| Compound | Space group | System | Theory | Result | measured |
|---|---|---|---|---|---|
| tetragonal LiPbN | P4_2/mmc | at 3 gigapascals | PBE | atomic volume 16.5 Å^3/atom | - |
| ScInNb2S4Se4 | - | ultrathin sheet, +1% in-plane biaxial strain | PBE | work function 5.51 eV | - |
| ZnCdAl | P4mm | - | PBEsol | electronic density of states near the Fermi level (within about 0.2 eV) 0.283 states/eV per atom; mean Fermi speed 10.47 10⁵ m/s | - |
| V2O2ClBr | - | ultrathin sheet, +1.6% in-plane biaxial strain | PBE | DOS at E_F 0.839 states/eV per atom; spin polarization around the Fermi energy 100 %; maximum site-projected spin moment 1.859 μ_B; strain-induced change in total energy 2.894 meV/atom; mean normal membrane stress (tension positive) 1.335 N/m | - |
| orthorhombic FeB | Pnma | -4.5% axial strain in the [100] direction | MS2 | net magnetization 0.54 μB/atom | unstrained FeB (beta-FeB type, Pnma): saturation moment per atom 0.55 μB (4 K, magnetometry) |
| trigonal In4Se3S | P3m1 | - | PBE+D3(BJ) | atomic volume 28.4 Å^3/atom | - |
| tetragonal Sn2GeSi | P-4m2 | +1% (001) biaxial strain, out-of-plane dimension fixed | PBE+D3 | strain-induced change in total energy 1.975 meV/atom; mean in-plane stress (negative in compression) 1.117 GPa | - |
| K2CdSiSe4 | I-4 | +1.5% uniaxial strain along [110], other dimensions held | PBE | strain-induced change in total energy 0.690 meV/atom; uniaxial tensile stress (negative in compression) 0.481 GPa | - |
| GeC | R-3m | at 3 GPa | GLLB-SC | electron effective mass 0.34 m₀ | - |
| orthorhombic InAlAsSb | Pmm2 | +3% (100) biaxial strain, out-of-plane dimension fixed | PBE | mean nearest-neighbour distance 2.690 Å; minimum first-shell distance around As 2.574 Å; longest As–neighbour distance in the first coordination sphere 2.747 Å | - |
| orthorhombic Gd3RuO7 | Cmcm | - | PBE+U | atomic volume 13.4 Å^3/atom | volume 13.11 Å³/atom (diffraction) |
| tetragonal TiCd | P4/nmm | at the lattice parameters of TiAg | WC | electronic density of states near the Fermi level (within about 0.2 eV) 0.784 states/eV per atom | - |